Computed values

| Formula | Space group | Case | Functional | Remark | Result | lab value |
|---|---|---|---|---|---|---|
| KYBiTaO6 | P4mm, No. 99 | on the lattice of KLaBiTaO6 | DFT-PBE | - | average nearest-neighbor distance 2.169 Å; avg. NN distance at the Y site (12 neighbors) 2.703 Å | - |
| PtCu2 | C2/m, No. 12 | - | DFT-PBE | - | E_f -0.11 eV per atom | - |
| Co3NiFe8 | Pm-3m | - | PET-OMat-S (machine-learned potential) | - | G_VRH 18.31 GPa; Young's modulus E in the Hill approximation 52.51 GPa; c11 162.4 GPa; c12 116.8 GPa; c44 15.82 GPa | - |
| ordered TlGaSe0.5Te1.5 | Cmcm, No. 63 | - | DFT-PBE | - | theoretical density 6.703 g/cm3; average nearest-neighbor distance 2.790 Å; cell parameter a 12.00 Å; length of lattice vector b 12.20 Å; cell parameter along the c axis 6.834 Å | - |
| ordered Ge0.5Sn0.5PbC | Imm2, No. 44 | - | DFT-PBEsol | - | V/N 21.3 Å³/atom | - |
| ordered In0.5Ga0.5Te | I222, No. 23 | - | DFT-PBEsol | - | maximum distance from Te to its first-shell neighbors 2.815 Å | - |
| InBN2 | Pmmn | - | rev-vdW-DF2 | - | V/N 11.3 Å³/atom | - |
| YGa2 | P6/mmm, No. 191 | -1.5% uniaxial strain along [0001] | DFT-r2SCAN | doubtful: two programs disagree under PBEsol | cell parameter a 4.179 Å; smallest first-neighbour distance of gallium 2.413 Å; maximum distance from Ga to its first-shell neighbors 2.413 Å | unstrained YGa2 (P6/mmm): a = 4.2, c = 4.1 Å |
| AlSbO3 | Pm-3m, No. 221 | - | MACE-MPA-0 (machine-learned potential) | - | V/N 10.9 Å³/atom | - |
| Fe2HgZn4 | P2/m | - | DFT-PBE | - | highest spin moment of any atom 2.220 μ_B | - |
| Cu2Ga2S3Se | C2 | - | DFT-PBEsol | - | conduction-band effective mass 0.09 m_0 | - |
| IrRh | P4/mmm, No. 123 | -2.25% biaxial strain in the (001) plane | PET-OMAD-S (machine-learned potential) | without LO-TO splitting | highest Γ-point phonon frequency 212 1/cm | - |
| full-Heusler LiIrGa2 | - | - | DFT (LDA) | - | density of states within about 0.2 eV of the Fermi energy 0.379 states/eV per atom; average band velocity magnitude at EF 8.280 10⁵ m/s; G_VRH 38.94 GPa; Young's modulus E in the Hill approximation 107.2 GPa; c11 156.0 GPa; c12 138.0 GPa | - |
| low-temperature germanium disulphide | Fdd2, No. 43 | - | DFT (LDA) | - | V/N 23.8 Å³/atom | volume 24.82 Å³/atom (diffraction) |
| B2 ZrCu | - | +0.75% biaxial strain in the (001) plane | DFT-r2SCAN | - | theoretical density 7.439 g/cm3; average nearest-neighbor distance 2.821 Å; smallest first-neighbour distance of zirconium 2.821 Å; maximum distance from Zr to its first-shell neighbors 2.821 Å; lattice strain Δd/d0 of the (001) planes -1.291 % | unstrained ZrCu (amorphous): density 7.404 g/cm³ |
| AlB2-type ZrB2 | P6/mmm | - | DFT-PBE | - | density of states within about 0.2 eV of the Fermi energy 0.103 states/eV per atom | - |